Computed values

rhombohedral intermetallic Pt$_{3}$CuAl$_{4}$ [R3] by LDA -> energy of formation -0.88 eV per atom
hexagonal GaN by SevenNet-0+D3(BJ) (machine-learned potential) -> elastic constant C44 76.21 GPa, Poisson's ratio (Hill average) 0.298, Vickers hardness (empirical estimate) 13.17 GPa, longitudinal speed of sound in a polycrystal 7.088 km/s, transverse speed of sound in a polycrystal 3.803 km/s, elastic Debye temperature 559.7 K [expt.: C44 = 105 GPa (wurtzite), Poisson's ratio = 0.23 (biaxial strain, survey of literature data, x-ray lattice strain), Knoop hardness = 10.8 GPa (wurtzite, 300 K), longitudinal speed of sound = 8 km/s (wurtzite), transverse speed of sound = 4.44 km/s (from the single-crystal elastic constants), Debye temperature = 636 K (wurtzite, 0 K, from elastic constants, derived from measured elastic constants)]
L10 FePt, -0.8% (001) biaxial strain by MEAM (force field) -> energy relative to the unstrained cell 1.168 meV/atom, mean in-plane stress, positive in tension -1.805 GPa
NiAs-type PtSn, -3% uniaxial deformation along [11$\bar{2}$0], cell otherwise fixed by optB88-vdW -> lowest optical phonon at the zone centre (negative if imaginary) 70.26 cm⁻¹
R8 Si [R$\bar{3}$], -2% (0001) biaxial strain by spline MEAM (force field) (remark: doubtful: this method may have relaxed the cell to another structure than the given one) -> lowest optical phonon at the zone centre (negative if imaginary) 267.3 cm⁻¹
trigonal cobalt nickel silicide Co$_{2}$NiSi$_{6}$ [P$\bar{3}$m1], -1% (0001) biaxial strain by GGA-PBEsol -> lattice constant a 3.736 Å, lattice constant c 9.261 Å, density 5.119 g/cm³, mean distance to the nearest neighbour 2.280 Å, shortest distance from Si to its first shell of neighbours 2.266 Å, longest distance from Si to its first shell of neighbours 2.656 Å
GdNiGa2 [Cmmm] by GGA-PBE -> energy of formation -0.64 eV per atom
trigonal In$_{6}$N$_{5}$P [P3m1] by r²SCAN -> lattice constant a 3.634 Å, lattice constant c 17.90 Å, density 6.407 g/cm³, mean distance to the nearest neighbour 2.197 Å
L11 NiCu [R-3m] by PET-OMat-S (machine-learned potential) -> energy of formation 0.01 eV per atom
hexagonal ReB$_{2}$ [P6$_{3}$/mmc], at 4 GPa by LAK -> density of states within about 0.2 eV of the Fermi level 0.199 states/eV per atom
tetragonal beryllium zinc sulfide BeZnS$_{2}$ [I$\bar{4}$2d] by GGA-PBE -> elastic Debye temperature 478.9 K
zinc-blende FeN, uniaxial strain ∥ [110]: +1.6% by optB88-vdW -> lowest optical phonon at the zone centre (negative if imaginary) 628.2 cm⁻¹